- MgCdSn2O6 (space group #8), ε_[100] = -3%, uniaxial: GGA-PBE E(ε) − E(0) 2.630 meV per atom, σ (uniaxial, tension positive) -1.851 GPa
- wurtzite CdTe (space group P63mc), at 1 GPa: GGA-PBE lowest ω_opt(Γ) (< 0 if imaginary) 26.14 cm-1
- monostrontium ruthenate (SrRuO3) (space group #63), P = 5 GPa: GGA-PBEsol computed Eg 0.00 eV [lab value: SrRuO3 (Pnma) at ambient pressure: band gap 0 eV (a metal, no gap)]
- stannite Cu2HgSnSe4: PET-OMat-S (machine-learned potential) cell volume per atom 25.5 Å³/atom [lab value: volume 24.25 Å³/atom (diffraction)]
- Ga2ScBN4 (space group #156), lattice parameters set to Ga2AlBN4 values: rev-vdW-DF2 mean distance to the closest neighbouring atom 1.769 Å, ⟨d⟩ from the Sc site to its 3 NNs 2.007 Å
- AlNbO4 (space group P-4m2), at 12 GPa: GGA-PBEsol (remark: doubtful) hole effective mass (harmonic mean over directions) 1.075 m_0
- KBiHf2O6 (space group #25), ε_[010] = -3%, uniaxial: SevenNet-0 (machine-learned potential) E(ε) − E(0) 7.317 meV per atom, σ (uniaxial, tension positive) -5.420 GPa
- Ti2VCN2 (space group #12), C2/m atomic arrangement: GGA-PBEsol cell volume per atom 9.2 Å³/atom
- Pb3Sn2Se2Te3 (space group #107), ε_[110] = +3%, uniaxial: GGA-PBE (remark: doubtful: the gap is so narrow that the bands may be inverted) conduction-band effective mass 0.33 m_0
- InGaSe2 (space group #23): r2SCAN+rVV10 computed Eg 0.00 eV
- HgZn5Te6 (space group #6): rSCAN (remark: doubtful: it includes the strain energy of another functional's geometry) enthalpy of formation -0.49 eV atom⁻¹
- CoFe (space group #221): GGA-PBE electronic density of states near the Fermi level (within about 0.2 eV) 0.693 states/eV per atom, spin polarization P close to the Fermi level -57.57 %, largest local magnetic moment (spin contribution) 2.793 μB [lab value: ordered moment 2.9 μB (for Fe)]
- CaMnO2 (space group #12), (001) in-plane biaxial strain of -1.6%: GGA-PBE cell volume per atom 12.2 Å³/atom
- ditantalum pentoxide (Ta2O5) (space group #65), (001) in-plane biaxial strain of +3%: GGA-PBE (remark: doubtful) conduction-band effective mass 0.43 m_0
- Zn5SSe2Te2 (space group #160): Stillinger-Weber (force field) (remark: without LO-TO splitting) highest optical phonon frequency at Γ 416 cm-1
- OsSnO (space group Pmn21): mBJ (remark: doubtful) hole effective mass (harmonic mean over directions) 3.048 m_0